InOCl (space group Pmmn), at 300 K by r2SCAN+rVV10 -> lattice thermal conductivity (a) 12 W/(m K), lattice thermal conductivity (b) 10 W/(m K), lattice thermal conductivity (c) 0.96 W/(m K)
NaInSi2O6 clinopyroxene, at 600 K by r²SCAN -> lattice thermal conductivity 2.5 W/(m K), isotopically pure lattice thermal conductivity 2.5 W/(m K), lattice thermal conductivity in 100 nm grains 2.2 W/(m K), lattice thermal diffusivity 0.80 mm²/s, isochoric heat capacity 3.13 MJ/(m³ K), heat capacity weighted anharmonic linewidth percent of frequency 5.2
La2CuZnAs2O2 (space group P-4m2), at 300 K by r²SCAN (remark: metallic, and in good metals electrons carry most of the heat; the lattice part leaves out scattering by electrons, so may be too high) -> lattice thermal conductivity (a) 6.4 W/(m K), lattice thermal conductivity (b) 6.4 W/(m K), lattice thermal conductivity (c) 1.8 W/(m K)
tetragonal zircon BiVO4, at 300 K by r²SCAN -> lattice thermal conductivity 1.8 W/(m K), isotopically pure lattice thermal conductivity 1.8 W/(m K), lattice thermal conductivity in 100 nm grains 1.6 W/(m K), lattice thermal diffusivity 0.82 mm²/s, isochoric heat capacity 2.24 MJ/(m³ K), heat capacity weighted anharmonic linewidth percent of frequency 6.6 [lab value: BiVO4 (C2/c): thermal conductivity = 1.74 W/(m K) (polycrystal, 96% dense, 295 K, laser flash diffusivity with DSC heat capacity)]
Lu4Zr3O12 (space group P-1), at 600 K by r²SCAN -> lattice thermal conductivity 2.7 W/(m K), isotopically pure lattice thermal conductivity 2.7 W/(m K), lattice thermal conductivity in 100 nm grains 2.2 W/(m K), lattice thermal diffusivity 0.89 mm²/s, isochoric heat capacity 3.04 MJ/(m³ K), heat capacity weighted anharmonic linewidth percent of frequency 5.4
ZnInGaS4 (space group I-4), at 600 K by r²SCAN -> lattice thermal conductivity (a) 4.1 W/(m K), lattice thermal conductivity (b) 4.1 W/(m K), lattice thermal conductivity (c) 5.4 W/(m K)
ordered Sc2Se2.5S0.5 (space group C2/m), at 300 K by r²SCAN -> lattice thermal conductivity 3.5 W/(m K), isotopically pure lattice thermal conductivity 3.6 W/(m K), lattice thermal conductivity in 100 nm grains 2.4 W/(m K), lattice thermal diffusivity 2.1 mm²/s, isochoric heat capacity 1.64 MJ/(m³ K), heat capacity weighted anharmonic linewidth percent of frequency 1.9
Sr2AlNbO6 (space group Fm-3m), at 300 K by r²SCAN -> lattice thermal conductivity 9.0 W/(m K), isotopically pure lattice thermal conductivity 9.1 W/(m K), lattice thermal conductivity in 100 nm grains 7.6 W/(m K), lattice thermal diffusivity 3.3 mm²/s, isochoric heat capacity 2.71 MJ/(m³ K), heat capacity weighted anharmonic linewidth percent of frequency 2.0
SrSi6N8 (space group Imm2), at 600 K by r²SCAN -> lattice thermal conductivity 7.3 W/(m K), isotopically pure lattice thermal conductivity 7.4 W/(m K), lattice thermal conductivity in 100 nm grains 5.9 W/(m K), lattice thermal diffusivity 2.5 mm²/s, isochoric heat capacity 2.96 MJ/(m³ K), heat capacity weighted anharmonic linewidth percent of frequency 1.8
MgRuIrO6 (space group P-31c), at 300 K by r²SCAN (remark: metallic, and in good metals electrons carry most of the heat; the lattice part leaves out scattering by electrons, so may be too high) -> lattice thermal conductivity 20 W/(m K), isotopically pure lattice thermal conductivity 20 W/(m K), lattice thermal conductivity in 100 nm grains 9.4 W/(m K), lattice thermal diffusivity 6.7 mm²/s, isochoric heat capacity 3.01 MJ/(m³ K), heat capacity weighted anharmonic linewidth percent of frequency 0.88
ordered Sr0.5Ca0.5Te2 (space group P4/nbm), at 300 K by r2SCAN+rVV10 -> lattice thermal conductivity (a) 1.9 W/(m K), lattice thermal conductivity (b) 1.9 W/(m K), lattice thermal conductivity (c) 1.5 W/(m K)
GaAl2P3 (space group Cc), at 600 K by r²SCAN -> lattice thermal conductivity (a) 17 W/(m K), lattice thermal conductivity (b) 16 W/(m K), lattice thermal conductivity (c) 17 W/(m K)